First-principles data

Calculations on Ni3Se [Cmcm] (on the lattice of Pd3Se) with PBEsol yield an average DOS within approximately ±0.2 eV of the Fermi level of 1.751 states/eV per atom, a DOS spin polarization near EF of -10.68 % and a maximum site-projected spin moment of 0.047 μB.
Calculations on Cr3C2 (chrome carbide) [P4/mbm] with r2SCAN yield an average DOS within approximately ±0.2 eV of the Fermi level of 0.859 states/eV per atom.
With WC, we obtain for Ni4In3Sn2Sb [P3m1] (-3.6% biaxial strain in the (0001) plane) an average DOS within approximately ±0.2 eV of the Fermi level of 0.365 states/eV per atom.
Calculations on HfFe4Pt [F-43m] (spins parallel) with PBEsol+SOC yield an average DOS within approximately ±0.2 eV of the Fermi level of 0.851 states/eV per atom, a maximum site-projected spin moment of 1.914 μB and a magnitude of the largest atomic orbital magnetic moment of 0.090 μB.
Calculations on Ca3ZnO [Pm-3m] (+1% biaxial strain in the (110) plane) with AM05 yield an average DOS within approximately ±0.2 eV of the Fermi level of 0.647 states/eV per atom, an energy relative to the unstrained structure of 1.566 meV per atom and a mean in-plane normal stress in the tension-positive convention of 1.135 GPa.
Calculations on LaPtAuAl2 [P4/nmm] (on the lattice of LaPtAuGa2) with PBEsol yield an average DOS within approximately ±0.2 eV of the Fermi level of 0.623 states/eV per atom.
Calculations on Lu4ZrAg5 [P4/mmm] with LDA yield an average DOS within approximately ±0.2 eV of the Fermi level of 0.778 states/eV per atom.
Calculations on Ba4NiP [P2/m] with PBEsol yield an average DOS within approximately ±0.2 eV of the Fermi level of 0.698 states/eV per atom.
With HSE12, we obtain for Fe2Pd [P-3m1] (on the lattice of Fe2Ni) an average DOS within approximately ±0.2 eV of the Fermi level of 0.318 states/eV per atom, a DOS spin polarization near EF of -24.39 % and a maximum site-projected spin moment of 3.428 μB.
Calculations on ScNi2Zn [P4/mmm] with MS0 yield an average DOS within approximately ±0.2 eV of the Fermi level of 0.380 states/eV per atom and an average Fermi velocity of 4.977 10⁵ m/s.
With HSE06, we obtain for Lu3Rh2Pt [P4/mmm] (remark: doubtful) an average DOS within approximately ±0.2 eV of the Fermi level of 0.421 states/eV per atom.
With PBEsol, we obtain for WMo2Ni2 [I4mm] an average DOS within approximately ±0.2 eV of the Fermi level of 0.361 states/eV per atom.
Calculations on WRu4NiAl2 [R-3m] (+2.4% biaxial strain in the (10-10) plane, other dimensions held) with r2SCAN yield an average DOS within approximately ±0.2 eV of the Fermi level of 0.687 states/eV per atom and a mean in-plane normal stress in the tension-positive convention of 12.70 GPa.
Calculations on Fe5Pt4Ni [P4/mmm] (-1.5% uniaxial strain along [001]) with PBEsol yield an average DOS within approximately ±0.2 eV of the Fermi level of 0.724 states/eV per atom, a DOS spin polarization near EF of -42.38 %, a maximum site-projected spin moment of 2.870 μB and a uniaxial stress σ (positive in tension) of -3.474 GPa.
With HISS+SOC, we obtain for InAs (indium arsenide) [P-6m2] an average DOS within approximately ±0.2 eV of the Fermi level of 0.412 states/eV per atom.
With PBEsol, we obtain for Fr2CuBr5 [P4/mmm] an average DOS within approximately ±0.2 eV of the Fermi level of 0.549 states/eV per atom.
Calculations on HfZr4N5 [I4/mmm] (-2.4% biaxial strain in the (001) plane) with PBEsol yield an average DOS within approximately ±0.2 eV of the Fermi level of 0.302 states/eV per atom, an energy relative to the unstrained structure of 30.66 meV per atom and a mean in-plane normal stress in the tension-positive convention of -18.69 GPa.
With HISS+SOC, we obtain for YPt2B2C [I4/mmm] an average DOS within approximately ±0.2 eV of the Fermi level of 0.254 states/eV per atom.
Calculations on Pu3Si2 [P4/mbm] with HSE06 yield an average DOS within approximately ±0.2 eV of the Fermi level of 0.640 states/eV per atom, a DOS spin polarization near EF of 44.88 % and a maximum site-projected spin moment of 5.369 μB.
With r²SCAN+rVV10, we obtain for Ba2TaO4 [I4/mmm] an average DOS within approximately ±0.2 eV of the Fermi level of 0.291 states/eV per atom.
With MN15-L, we obtain for L12 Fe3Ga (-2.25% uniaxial strain along [111]) an average DOS within approximately ±0.2 eV of the Fermi level of 0.575 states/eV per atom, an average Fermi velocity of 3.658 10⁵ m/s, a DOS spin polarization near EF of -44.61 % and a maximum site-projected spin moment of 2.706 μB. Measurements on unstrained Fe3Ga (Fm-3m) find an ordered moment of 1.7 μB (for Fe).
With PBEsol, we obtain for LaRuGe2 [P21/m] an average DOS within approximately ±0.2 eV of the Fermi level of 0.406 states/eV per atom.
With PBEsol, we obtain for Lu3ScGe4 [Cm] an average DOS within approximately ±0.2 eV of the Fermi level of 0.446 states/eV per atom.
With PBEsol, we obtain for TaCo3 [Pmmn] an average DOS within approximately ±0.2 eV of the Fermi level of 1.252 states/eV per atom, a DOS spin polarization near EF of -21.10 %, a shear modulus (VRH average) of 109.7 GPa, a polycrystalline Young's modulus (Hill) of 284.8 GPa, a maximum site-projected spin moment of 0.607 μB and a Poisson's ratio (Voigt–Reuss–Hill average) of 0.298.